Simulation summary

Q: What does DFT-PBEsol give for V3Mo3Pd2 (space group R32)?
A: The atomic volume is 14.3 Å^3/atom.

Task: estimate the DFT-r2SCAN result for Pt2Al (space group Cmc21) (on the lattice of Ni2Al) (remark: without LO-TO splitting).
Answer: highest-frequency Γ mode without LO–TO splitting 543 cm^-1

Q: What does GFN1-xTB (tight binding) give for BeTe (beryllium telluride) (space group F-43m) (+2.25% shear strain between [110] and [001])?
A: The wavenumber of the lowest-lying optical phonon at the Brillouin zone centre (negative if imaginary) is 624.9 cm^-1.

Task: estimate the RPA@r2SCAN result for LaRh2PtB (space group P4/mmm).
Answer: heat of formation -0.72 eV atom⁻¹

Task: estimate the r2SCAN+rVV10 result for NbMnTe4 (space group P2/m).
Answer: magnetization M 0.69 Bohr magnetons per atom

Q: What does TM give for KIrTe2 (space group P-3m1) (remark: doubtful)?
A: The harmonic mean of the directional hole effective masses is 1.246 mₑ.

Q: What does DFT-HSE06 give for CsKPdGe2 (space group P-6m2) (+2% biaxial strain in the (10-10) plane) (remark: without LO-TO splitting)?
A: The highest-frequency Γ mode without LO–TO splitting is 371 cm^-1.

Q: What does DFT-PBEsol give for Hf2Zr3TiN6 (space group P-62m)?
A: The electronic density of states near the Fermi level (within about 0.4 eV) is 0.298 states/eV per atom, the Voigt–Reuss–Hill shear modulus is 160.3 GPa, the Young's modulus E in the Hill approximation is 401.3 GPa, the elastic tensor component C11 is 515.7 GPa, the elastic tensor component C12 is 151.8 GPa and the elastic tensor component C13 is 132.8 GPa.

Task: estimate the DFT-r2SCAN result for Pb2Sn2S3Se (space group R-3m) (-3% uniaxial strain along [0001]).
Answer: strain energy 3.950 meV per atom and uniaxial stress (+ tensile, − compressive) -1.560 GPa

Q: What does SOGGA11 give for Al3InNP2As (space group Pm)?
A: The heat of formation is -0.52 eV atom⁻¹.

Q: What does DFT-r2SCAN give for Cu2In (space group C2/c) (+2.4% biaxial strain in the (010) plane, other dimensions held)?
A: The wavenumber of the lowest-lying optical phonon at the Brillouin zone centre (negative if imaginary) is 34.91 cm^-1.

Q: What does AK13 give for ZnGaNO (space group Pca21)?
A: The mean clamped-ion dielectric constant is 4.427 and the long-wavelength refractive index n∞ averaged over polarisation directions is 2.104.

Task: estimate the DFT-r2SCAN result for MnGa2Se4 (space group I-4) (-1.2% biaxial strain in the (001) plane).
Answer: wavenumber of the lowest-lying optical phonon at the Brillouin zone centre (negative if imaginary) 74.98 cm^-1

Task: estimate the PBE0 result for Y3Sc2In2N7 (space group R-3m).
Answer: calculated E_gap 2.41 eV

Task: estimate the LC-ωPBE result for ordered ZnSe0.2Te0.8 (space group R3m).
Answer: calculated lowest direct bandgap 6.045 eV

Task: estimate the SCAN result for SrAg4P2 (space group R-3m) (remark: doubtful: it includes the strain energy of another functional's geometry).
Answer: heat of formation -0.33 eV atom⁻¹

Q: What does DFT-r2SCAN give for Ga3AlBAs5 (space group Imm2)?
A: The harmonic mean of the directional hole effective masses is 0.166 mₑ, the Voigt–Reuss–Hill shear modulus is 53.03 GPa, the Young's modulus E in the Hill approximation is 130.7 GPa, the polycrystalline Poisson's ratio ν (Hill average) is 0.233 and the Vickers hardness (empirical model) is 8.008 GPa.

Task: estimate the rSCAN result for MoCl3 (space group R-3c).
Answer: largest single-site spin moment (m_max) 1.992 Bohr magnetons

Task: estimate the rVV10 result for AgHSe (space group Aem2).
Answer: wavenumber of the lowest-lying optical phonon at the Brillouin zone centre (negative if imaginary) 46.81 cm^-1

Task: estimate the vdW-DF2 result for BaCdCu (space group P-6m2).
Answer: electronic density of states near the Fermi level (within about 0.2 eV) 0.712 states/eV per atom and average electron speed at the Fermi level 5.034 10⁵ m/s

Q: What does DFT-PBEsol give for ScTaO4 (scandium tantalate) (space group P21/c)?
A: The me* is 0.65 mₑ.

Task: estimate the DFT-r2SCAN result for Nb (niobium) (space group R-3m).
Answer: atomic volume 18.0 Å^3/atom
As measured, Nb (Im-3m) has a volume of 17.98 Å³/atom (diffraction).

Task: estimate the DFT (LDA) result for Cd2Sn2S3Te (space group Amm2) (remark: without LO-TO splitting).
Answer: highest-frequency Γ mode without LO–TO splitting 248 cm^-1

Q: What does DFT-r2SCAN give for BaMn2Bi2O (space group P4/mmm)?
A: The magnetization M is 0.00 Bohr magnetons per atom.

Q: What does MS2 give for LiTaOsSn (space group F-43m)?
A: The harmonic mean of the directional hole effective masses is 0.494 mₑ.

Task: estimate the rigid-ion Morse (force field) result for SrAl4O7 (space group C2/c) (+1% biaxial strain in the (001) plane).
Answer: strain energy 1.618 meV per atom and mean in-plane normal stress in the tension-positive convention 2.033 GPa

Q: What does r2SCAN+D3(BJ) give for HfSnS4 (space group P3m1) (+1.5% biaxial strain in the (0001) plane, other dimensions held)?
A: The strain energy is 5.204 meV per atom and the mean in-plane normal stress in the tension-positive convention is 2.490 GPa.

Task: estimate the PBEsol+U result for SrGeAs2O8 (space group C2/m) (remark: doubtful).
Answer: harmonic mean of the directional hole effective masses 2.048 mₑ

Q: What does TPSS give for ScZrP (space group P4/nmm)?
A: The heat of formation is -1.07 eV atom⁻¹.

Task: estimate the SCAN result for ordered Cs0.5Na0.5AgSe (space group P-3m1).
Answer: calculated E_gap 0.48 eV

Task: estimate the PET-OMat-S (machine-learned potential) result for VTaNbC3 (space group Imm2).
Answer: wavenumber of the lowest-lying optical phonon at the Brillouin zone centre (negative if imaginary) 130.1 cm^-1

Q: What does DFT-HSE06 give for ordered Zr0.5Ti0.5B2 (space group Immm) (remark: doubtful: it includes the strain energy of another functional's geometry)?
A: The heat of formation is -1.09 eV atom⁻¹.